DFT results

Compound; Space group; Case; measured; Method; Result
FeMn2V8; No. 12; -; -; r2SCAN; "largest atomic moment 2.05 μB; magnetisation 0.01 T; size of the spin polarisation at Fermi level 26 %"
Sc4SiS3; No. 139; -; -; r2SCAN; "shear modulus 67 GPa; Young's modulus 163 GPa"
gamma-GeTe; -; no spin; GeTe (Fm-3m): volume = 27.16 Å³/atom (diffraction); r2SCAN+rVV10; volume 27 Å³/atom
half-Heusler ZrIrAs; F-43m; (110) surface; -; r2SCAN; work function 3.8 eV